Formula	Space group	System	Theory	Remark	Volume [Å³/atom]	observed
ScAlO3 (scandium aluminum oxide)	C2/m, monoclinic	biaxially strained by -0.75% in the (001) plane	rigid-ion Morse (force field)	-	10	unstrained ScAlO3 (Pnma): volume 9.30 Å³/atom (283 K, diffraction)
FeSi-type CrSi	-	biaxially strained by +1% in the (001) plane	PET-OMAD-S (machine-learned potential)	-	12	unstrained CrSi (P213): volume 12.33 Å³/atom (diffraction)
K2TaNbO6 (potassium tantalum niobium oxide)	Pm, monoclinic	biaxially strained by -3% in the (001) plane	PET-MAD-S 1.6+D3(BJ) (machine-learned potential)	-	13	-
DyFeSb3 (dysprosium iron antimonide)	P63/mmc, hexagonal	-	DFT-PBE	-	25	-
γ-TiAl	P4/mmm, tetragonal	under 9 GPa pressure	SCAN	-	15	-
PbHg3Se2Te2	Pm, monoclinic	-	DFT (LDA)	-	31	-
Sn3SiGe4	Cm, monoclinic	-	DFT-PBEsol	-	27	-
TiRu3O8	C2/m	-	DFT (LDA)	-	10	-
intermetallic Al2NiCu	Fm-3m, cubic	-	EAM (force field)	-	14	-
cubic perovskite BaNbO3	-	-0.75% uniaxial strain parallel to [110]	DFT (r2SCAN)	-	14	unstrained BaNbO3 (Pm-3m): volume 13.18 Å³/atom (diffraction)
intermetallic TiNbRu2	Pmma, orthorhombic	-	PET-OMAD-S (machine-learned potential)	-	15	-
intermetallic Ta4Co6RhCu	Cm, monoclinic	-	PET-OMat-S (machine-learned potential)	-	13	-
rutile-type IrO2	-	-1% uniaxial strain parallel to [001]	DFT (r2SCAN)	-	11	unstrained IrO2 (P42/mnm): volume 10.68 Å³/atom (diffraction)
Sc5In2N7 (scandium indium nitride)	I4/mmm, tetragonal	biaxially strained by -1.5% in the (001) plane	DFT-PBEsol	-	11	-
BeCdNCl	P3m1, trigonal	under 5 GPa pressure	DFT-PBEsol	-	16	-
PbSc2ZrO6	I-42m	-	DFT-PBEsol	-	12	-
NiCu2	Fm-3m	-	DFT-PBE	-	14	-
TiO2 (titanium oxide)	P42/nmc, tetragonal	-	DFT (r2SCAN)	-	10	TiO2 (P42/mnm): volume 10.41 Å³/atom (diffraction)
TiMo2Al	Fm-3m	-	DFT (LDA)	-	15	-
K2BaGeO4	I-4, tetragonal	under 3 GPa pressure	WC	-	18	-
NbWSe4	P-6m2	-	rev-vdW-DF2	-	22	-
Ge5SiN8	I-4, tetragonal	biaxially strained by -0.5% in the (001) plane	DFT-PBEsol	-	11	-
BaSr2MgSn2O8	P-3m1, trigonal	-	DFT-PBE	-	16	-
Ga2PSb	R3m, rhombohedral	under 8 GPa pressure	DFT (LDA)	-	22	-
GeBiSbSe4	I-4m2, tetragonal	-	SevenNet-0 (machine-learned potential)	-	28	-
CoZnVO4 (cobalt zinc vanadium oxide)	P4122, tetragonal	-	PBE+U	-	11	-
MgZn2O3 (magnesium zinc oxide)	Cc, monoclinic	-	rigid-ion Morse (force field)	-	12	-
Ba2LaRuO6 (barium lanthanum ruthenium oxide)	P-1, triclinic	-	DFT (r2SCAN)	-	16	volume 15.59 Å³/atom (diffraction)
Cu3Au-type LiAu3	-	-	DFT (r2SCAN)	-	16	volume 15.68 Å³/atom (diffraction)
Ga5Al3As8 (gallium aluminum arsenide)	P3m1, trigonal	P3m1 ordered phase, 38% dissimilar pairs	DFT-PBE	-	24	-
MoNbTi2O8 (molybdenum niobium titanium oxide)	C2/m, monoclinic	under 8 GPa pressure	r2SCAN+rVV10	doubtful	11	-
Si2GeO6	C222, orthorhombic	under 5 GPa pressure	PET-OMat-S (machine-learned potential)	-	14	-